| crystal | space group | case | theory | volume per atom [Å³ per atom] | experimental value |
|---|---|---|---|---|---|
| monoclinic ZrO2 | P21/c | -1% uniaxial strain along [010] | rigid-ion Morse (force field) | 11.8 | unstrained ZrO2 (P21/c): volume = 11.73 Å³/atom (298 K, diffraction) |
| WNb | Cmmm, #65 | - | DFT (r2SCAN) | 16.8 | - |
| ordered Ta0.75Nb0.25Ru | Pmmm, #47 | at 1.5 GPa | MACE-MPA-0 (machine-learned potential) | 16.1 | - |
| Ga2PAs | Pmn21 | +1% biaxial strain in the (001) plane | DFT (r2SCAN) | 21.7 | - |
| CoNiSi4 | P4/mmm, #123 | -2% uniaxial strain along [001] | GFN1-xTB (tight binding) | 14.1 | - |
| Cu2ZnSnS4 | I-4 | +1.5% uniaxial strain along [001] | PET-OMat-S (machine-learned potential) | 20.4 | unstrained Cu2ZnSnS4 (I-4): volume = 20.02 Å³/atom (293 K, diffraction) |
| RuCo2PtSi8 | R3m, #160 | -1% biaxial strain in the (0001) plane | DFT-PBE | 14.1 | - |
| YLuAl4C4 | P4/m | - | DFT-PBEsol | 14.7 | - |